Simulation summary

revPBE run on TaZrSi4 (#38) finished: density of states within about 0.2 eV of the Fermi level = 0.473 states/eV per atom
DFT (PBE) run on D022 Ni3Ta (#139) finished: formation energy = -0.37 eV/atom
MS2 run on HfN (#194) finished: formation energy = -1.83 eV/atom [experiment: HfN (B1, Fm-3m): formation enthalpy -88.2 kcal/mol (298 K)]
GLLB-SC run on SiO2 (#15) (remark: doubtful) finished: hole mass (harmonic mean over directions) = 2.955 m_e
PET-OMat-S (machine-learned potential) run on NiCoRuTa (#216) finished: volume = 13.6 Å³/atom
HSE03 run on Ga2Zn2CdO6 (#160) finished: computed smallest direct gap = 1.549 eV
r2SCAN+D3(BJ) run on Hg3Bi2S2Cl8 (C2/m), -2% biaxial strain in the (001) plane finished: computed band gap = 3.48 eV [experiment: unstrained Hg3Bi2S2Cl8 (C2/m): band gap 3.26 eV (optical measurement)]
DFT (PBE) run on TiZr3O6Te2 (#6), (010) biaxial strain, ε = +1.6% finished: volume = 17.7 Å³/atom